Q: What does r²SCAN give for ordered Zr0.25Ti0.75Si0.75Ge0.25 (space group Pm) (biaxial ε∥ = +2.4%, (001) plane)?
A: The lattice parameter along the a axis is 5.246 Å, the b-axis length is 3.744 Å, the unit-cell parameter c is 7.127 Å, the theoretical density is 4.998 g/cc, the nearest-neighbor distance averaged over all atoms is 2.558 Å and the d_min(Ti–first shell) is 2.585 Å.

Task: estimate the PBEsol result for Pt3IrAl4 (space group R3).
Answer: lattice parameter along the a axis 6.883 Å, unit-cell parameter c 8.376 Å, theoretical density 12.83 g/cc, nearest-neighbor distance averaged over all atoms 2.565 Å, d_min(Pt–first shell) 2.575 Å and longest Pt–X distance (X = first-shell neighbor) 3.026 Å

Q: What does r²SCAN give for Pt2Mo-type VNi2 (space group Immm) (-1% uniaxial strain along [100])?
A: The lattice parameter along the a axis is 2.478 Å, the b-axis length is 3.560 Å, the unit-cell parameter c is 7.524 Å, the theoretical density is 8.424 g/cc, the nearest-neighbor distance averaged over all atoms is 2.478 Å and the d_min(Ni–first shell) is 2.478 Å.
When VNi2 (Immm) is measured, a = 2.559, b = 3.549, c = 7.641 Å (diffraction, on the paper's own axes).

Q: What does PBEsol give for LiFeS2O8 (space group C2/m) (biaxial ε∥ = +1.5%, (100) plane)?
A: The lattice parameter along the a axis is 7.909 Å, the b-axis length is 5.285 Å, the unit-cell parameter c is 6.798 Å, the theoretical density is 2.988 g/cc, the nearest-neighbor distance averaged over all atoms is 1.557 Å and the d_min(S–first shell) is 1.449 Å.

Q: What does PBE+U give for Co2Tc2O7 (space group I41/amd)?
A: The lattice parameter along the a axis is 7.046 Å and the unit-cell parameter c is 10.02 Å.

Task: estimate the PBE result for PdNi7 (space group Pmmm) (biaxial ε∥ = -0.75%, (001) plane).
Answer: lattice parameter along the a axis 2.540 Å, b-axis length 3.489 Å, unit-cell parameter c 10.30 Å, theoretical density 9.410 g/cc, nearest-neighbor distance averaged over all atoms 2.480 Å and d_min(Ni–first shell) 2.466 Å

Q: What does PBEsol give for W5Ni (space group Cmmm) (at 7.5 GPa)?
A: The lattice parameter along the a axis is 3.199 Å, the b-axis length is 12.77 Å, the unit-cell parameter c is 4.293 Å, the theoretical density is 18.52 g/cc, the nearest-neighbor distance averaged over all atoms is 2.622 Å and the ⟨dNN⟩ (Ni site, 14-fold coordination) is 2.825 Å.

Task: estimate the PBE result for w-boron nitride (space group P63mc).
Answer: lattice parameter along the a axis 2.554 Å, unit-cell parameter c 4.224 Å, theoretical density 3.453 g/cc, nearest-neighbor distance averaged over all atoms 1.567 Å, d_min(N–first shell) 1.567 Å and longest N–X distance (X = first-shell neighbor) 1.583 Å
When it is measured, a = 2.55, c = 4.213 Å (w-BN, 298 K, X-ray structural analysis) and the density is 3.48 g/cm³ (wurtzite, 300 K).

Task: estimate the PBE result for FeRh6B3 (space group Cm).
Answer: lattice parameter along the a axis 12.96 Å, b-axis length 7.502 Å, unit-cell parameter c 4.755 Å and conventional unit cell angle β 90.20 degrees

Task: estimate the PBE result for ordered In0.5Ga0.5P0.5Sb0.5 (space group Pmm2) (biaxial ε∥ = -2.4%, (001) plane).
Answer: lattice parameter along the a axis 4.152 Å, b-axis length 4.209 Å, unit-cell parameter c 6.259 Å, theoretical density 5.120 g/cc, nearest-neighbor distance averaged over all atoms 2.533 Å and d_min(In–first shell) 2.586 Å

Task: estimate the PBEsol result for YGaAl4N6 (space group Cm) (biaxial ε∥ = +1.5%, (100) plane).
Answer: lattice parameter along the a axis 11.65 Å, b-axis length 3.274 Å, unit-cell parameter c 7.720 Å, theoretical density 4.078 g/cc, nearest-neighbor distance averaged over all atoms 1.925 Å and d_min(Ga–first shell) 1.919 Å

Task: estimate the PBE result for ordered Mo0.5W0.5Ru2Co (space group P-6m2) (biaxial ε∥ = -2%, (0001) plane).
Answer: lattice parameter along the a axis 2.678 Å, unit-cell parameter c 17.24 Å, theoretical density 12.44 g/cc, nearest-neighbor distance averaged over all atoms 2.595 Å, d_min(Co–first shell) 2.567 Å and longest Co–X distance (X = first-shell neighbor) 2.678 Å

Task: estimate the PBEsol result for ordered Mg0.5Zn0.5O (space group R-3m) (uniaxially strained by -1% along [0001]).
Answer: lattice parameter along the a axis 3.010 Å, unit-cell parameter c 29.05 Å, theoretical density 5.319 g/cc, nearest-neighbor distance averaged over all atoms 2.110 Å, d_min(Mg–first shell) 2.095 Å and longest Mg–X distance (X = first-shell neighbor) 2.113 Å

Q: What does r²SCAN give for CuAlTi2O6 (space group R3) (biaxial ε∥ = -2.25%, (0001) plane)?
A: The lattice parameter along the a axis is 4.902 Å, the unit-cell parameter c is 13.72 Å, the theoretical density is 4.926 g/cc, the nearest-neighbor distance averaged over all atoms is 1.881 Å, the d_min(Al–first shell) is 1.877 Å and the longest Al–X distance (X = first-shell neighbor) is 1.950 Å.

Q: What does PBEsol give for In4YSc3N8 (space group P3m1)?
A: The lattice parameter along the a axis is 3.590 Å, the unit-cell parameter c is 21.72 Å, the theoretical density is 5.446 g/cc and the nearest-neighbor distance averaged over all atoms is 2.128 Å.

Task: estimate the PBEsol result for perovskite KTO (biaxial ε∥ = +2.4%, (111) plane).
Answer: lattice parameter along the a axis 4.031 Å, theoretical density 6.804 g/cc, nearest-neighbor distance averaged over all atoms 2.174 Å, d_min(K–first shell) 2.810 Å, longest K–X distance (X = first-shell neighbor) 2.890 Å and strain along the (111) plane normal -1.871 %
In experiments on unstrained KTaO3 (cubic perovskite, Pm-3m), a = 3.989 Å. In experiments on unstrained KTaO3 (cubic, Pm-3m), the density is 7.015 g/cm³ (single crystal).